Computed values

Task: estimate the r²SCAN result for AsCdGePSn (P1).
Answer: ρ_calc 5.63 g/cm^3, ΔE vs. competing phases 99 meV atom⁻¹, cohesion energy 2.95 eV/atom and DOS at E_F 0.04 per eV per atom

Q: What does r²SCAN give for pyrite-type CuS₂?
A: The shear elastic modulus is 37 GPa and the Young's modulus is 98 GPa.

Task: estimate the r²SCAN+rVV10 result for the (010) surface of S₂SeZn₃ (Cc).
Answer: IP 6.21 eV

Task: estimate the r²SCAN result for orthorhombic FeO₃Y.
Answer: cell volume per atom 11.2 Å³/atom
As measured, it has a volume of 11.19 Å³/atom (diffraction).

Task: estimate the r²SCAN+rVV10 result for O₉Ra₃Y₄ (R32).
Answer: shear elastic modulus 54 GPa and Young's modulus 138 GPa

Q: What does r²SCAN give for cristobalite O₂Si (P4₁2₁2)?
A: The cell volume per atom is 14.3 Å³/atom.
As measured, it has a volume of 14.40 Å³/atom (338 K, diffraction).

Task: estimate the the RPA on formation and cohesion (on r²SCAN's orbitals) result for CaO₄Se (Pnma).
Answer: cohesive energy in the random-phase approximation 4.15 eV/atom and formation energy in the random phase approximation -1.86 eV/atom
As measured, CaO4Se (phase not stated) has a formation enthalpy of -265.25 kcal/mol (298 K).

Q: What does HSE06 give for Fe₈O₉ (P1)?
A: The calculated bandgap energy is 1.65 eV.

Task: estimate the G₀W₀@HSE06 result for scheelite O₄SrW (I4₁/a).
Answer: minimum direct energy gap E_g from HSE06-based G₀W₀ 7.40 eV and G0W0 offset of the lowest direct gap above the band gap (HSE06 starting point) 0.00 eV

Task: estimate the r²SCAN+U+rVV10 result for wolframite-type FeO₄W.
Answer: cell volume per atom 11.2 Å³/atom
As measured, it has a volume of 11.25 Å³/atom (diffraction).

Task: estimate the r²SCAN result for the (112̄0) surface of Ni₂Si₂Zn (P3̄m1) (no spin).
Answer: electron work function 4.91 eV

Q: What does r²SCAN give for the (110) surface of O₆Sr₂TeZn (C2/m)?
A: The IP is 5.25 eV.

Task: estimate the r²SCAN result for Hf2Mo2C3 (C2/m).
Answer: magnetization M 0.00 μ_B/atom

Q: What does r²SCAN give for MgO₄Ru (Cmcm)?
A: The ΔH_f is -1.53 eV/atom.

Task: estimate the r²SCAN result for Ca₂IrO₆Ru (P2₁/c).
Answer: ΔH_f -1.98 eV/atom

Task: estimate the r²SCAN result for ThCr2Si2-type KNi₂Se₂ (I4/mmm).
Answer: site magnetic moment (max.) 0.97 μB, μ_0M_s 0.28 T, magnitude of the spin polarisation P at the Fermi energy 32 % and ferromagnetic stabilization energy relative to the lowest competing magnetic order 5 meV per magnetic atom

Task: estimate the r²SCAN result for the (010) surface of KO₃RbSi (C2/m).
Answer: IP 5.07 eV

Task: estimate the r²SCAN result for TmNiGa (Pnma).
Answer: shear elastic modulus 32 GPa and Young's modulus 86 GPa

Q: What does r²SCAN give for NaBa2IO6 (Fm-3m)?
A: The shear elastic modulus is 54 GPa and the Young's modulus is 134 GPa.

Task: estimate the r²SCAN+U with independent particles and HSE06's gap, where absorption reaches 1 per μm result for SrV2O5 (Pmmn) (gap: HSE06, wavelength: 589, thickness: 500) (remark: by direct transitions alone, 0.07 eV above the indirect gap).
Answer: photon energy at α = 1 × 10⁴ cm⁻¹ 3.36 eV

Task: estimate the r²SCAN result for BaNNi (Pnma).
Answer: site magnetic moment (max.) 0.49 μB, μ_0M_s 0.00 T, magnitude of the spin polarisation P at the Fermi energy 0.00 % and ferromagnetic stabilization energy relative to the lowest competing magnetic order -23 meV per magnetic atom

Q: What does r²SCAN give for the (301) surface of CdLiPS₄ (I4̄)?
A: The surface formation energy is 0.30 J/m².

Task: estimate the HSE06 result for La2Pd3P4 (P-4m2).
Answer: HSE06 bulk modulus 119 GPa, shear modulus (HSE06) 62 GPa and elastic modulus E at the HSE06 level 159 GPa

Task: estimate the r²SCAN+rVV10 result for TaNiTe5 (Cmcm).
Answer: magnetization M 0.00 μ_B/atom

Task: estimate the r²SCAN result for Li2BaSe2 (P-3m1).
Answer: ΔH_f -1.78 eV/atom

Q: What does r²SCAN give for BeH₅Na₃ (I4/mcm)?
A: The magnetization M is 0.00 μ_B/atom.

Task: estimate the r²SCAN result for the (011̄2) surface of LiO₆RuSr₃ (R3̄c).
Answer: surface formation energy 1.07 J/m²

Task: estimate the r²SCAN result for Ag₂Au₂In (C2/m).
Answer: ρ_calc 13.25 g/cm^3, ΔE vs. competing phases 24 meV atom⁻¹, cohesion energy 3.12 eV/atom and DOS at E_F 0.27 per eV per atom

Task: estimate the r²SCAN+U+rVV10 result for Br₂Fe₂O₅Sr₃ (I4/mmm).
Answer: ρ_calc 5.14 g/cm^3 and ΔE vs. competing phases -19 meV atom⁻¹

Task: estimate the r²SCAN result for Al₅Sb₃Te₃ (Pmm2).
Answer: magnetization M 0.00 μ_B/atom

Task: estimate the r²SCAN result for the (103) surface of Co2GaAl (P4/mmm).
Answer: surface formation energy 2.22 J/m²

Task: estimate the HSE06 result for CaZn2N2 (P-3m1).
Answer: calculated smallest direct band-gap energy E_g,dir 1.95 eV
In the lab, CaZn2N2 (P-3m1) shows a band gap of 1.9 eV (crystalline CaZn2N2, powder, 300 K, optical absorption).